Simulation summary

Within GFN1-xTB (tight binding), ordered Sn₀.₁₂₅Si₀.₈₇₅ [No. 115] is found to have an isotropic shear modulus μ (Hill approximation) of 38.95 GPa, an E_VRH of 100.8 GPa, a C11 of 140.9 GPa, a C12 of 39.58 GPa, a C13 of 62.74 GPa and a C33 of 123.2 GPa.
Ga₃Al₃P₂As₄ [No. 156] was studied in HSE06@PBE, where its calculated minimum vertical band gap equals 1.800 eV.
Ba2TiPbO6 [Amm2] was studied in MACE-MPA-0 (machine-learned potential), where its mean atomic volume equals 15.3 Å^3/atom.
W ((001) plane strained biaxially by -1.5%) was studied in GFN1-xTB (tight binding), where its energy relative to the unstrained structure equals 10.06 meV/atom and its average of the two in-plane principal stresses (tension taken as positive) equals -6.441 GPa.
Within CHGNet 0.3.0 (machine-learned potential), Ag₂Cd [No. 139] (remark: doubtful: it relaxed to a cell whose proportions differ from the given one's by over 8%) is found to have a mean atomic volume of 19.2 Å^3/atom.
Within PET-OMat-S (machine-learned potential), AgCuNiSn [No. 216] is found to have a C11 of 111.5 GPa, a C12 of 112.3 GPa and a C44 of 41.86 GPa.
Within PBE+SOC, HgTi₃ [No. 221] (remark: doubtful: it includes the strain energy of another functional's geometry) is found to have a heat of formation of -0.29 eV per atom.
Mn₃PtN [No. 166] ((10-10) plane strained biaxially by +3%) was studied in PBEsol, where its a equals 5.290 Å, its unit-cell edge length c equals 6.751 Å, its ρ_calc equals 11.03 g cm⁻³, its mean NN distance equals 2.053 Å, its shortest Pt–neighbor distance in the first coordination shell equals 2.645 Å and its maximum first-shell Pt–neighbour separation r_max equals 2.777 Å.
Within EAM (force field), TiTaW₂ [No. 35] is found to have a mean atomic volume of 16.8 Å^3/atom.
Within SevenNet-l3i5 (machine-learned potential), InGa₃Al₂P₆ [No. 6] (uniaxial [010] strain of +1.5%) is found to have an energy relative to the unstrained structure of 1.553 meV/atom and a uniaxial stress (tension positive) of 1.520 GPa.
ordered NbS₁.₅Se₀.₅ [No. 156] ((0001) plane strained biaxially by +2%) was studied in PBE+D3(BJ), where its ε_⊥ (normal to the (0001) plane) equals -1.038 %.
Experimentally, Ge (Fd-3m) has a bulk modulus of 75 GPa (diamond, single crystal, adiabatic). Ge was studied in r²SCAN, where its bulk modulus B_0 equals 73 GPa.
Within GW (G0W0@PBEsol), ZrSiC₂ [No. 186] is found to have a calculated minimum vertical band gap of 1.183 eV.
SnC [No. 186] was studied in PBE, where its hole eff. mass (directional harmonic avg.) equals 0.191 m0.
spinel CuNi₂S₄ was studied in SevenNet-0 (machine-learned potential), where its longitudinal sound velocity v_l (polycrystalline) equals 5.651 km/s, its polycrystalline transverse sound velocity equals 2.549 km/s and its elastic Debye temperature θ_D equals 343.1 K.
Within PBEsol, NbMoCN [No. 156] is found to have a mean atomic volume of 10.5 Å^3/atom.
Within PBEsol, Mg₃SiGe₂N₆ [No. 159] is found to have a mean atomic volume of 11.6 Å^3/atom.
Within GW (G0W0@PBE), rock-salt MgS [Fm-3m] (+5.4% shear strain between [001] and [110]) is found to have a calculated VBM–CBM gap of 3.81 eV.
In experiments on unstrained In6Se7 (P21), the volume is 25.55 Å³/atom (diffraction). Within r²SCAN, In6Se7 [P21/m] (+1.6% biaxial strain in the (001) plane) is found to have a mean atomic volume of 26.8 Å^3/atom.
Within PBE, Pt₃IrSi₄ [No. 6] (ε_biax = +3% in the (001) plane, all other strains zero) is found to have a mean density of states in a window of roughly ±0.2 eV centred on E_F of 0.269 states/eV per atom, an energy relative to the unstrained structure of 32.52 meV/atom and an average of the two in-plane principal stresses (tension taken as positive) of 10.62 GPa.
Measurements on Ga2O3 (Ia-3) find a = 9.255 Å (film, X-ray diffraction). Measurements on Ga2O3 (α, R-3c) find a density of 6.48 g/cm³ (293 K). δ-Ga₂O₃ was studied in PBE, where its a equals 9.415 Å, its ρ_calc equals 5.967 g cm⁻³, its mean NN distance equals 1.969 Å, its shortest O–neighbor distance in the first coordination shell equals 1.963 Å and its maximum first-shell O–neighbour separation r_max equals 2.084 Å.
Within PBEsol, ZrMn₆Al₃As₃ [No. 187] ((0001) plane strained biaxially by +1.5%) is found to have a calculated VBM–CBM gap of 0.00 eV.
3R-MoSSe [No. 160] was studied in r²SCAN, where its CBM effective mass equals 0.58 m0.
Zn2Cd3Sn3O8 [C2] was studied in SevenNet-0+D3(BJ) (machine-learned potential), where its mean atomic volume equals 15.2 Å^3/atom.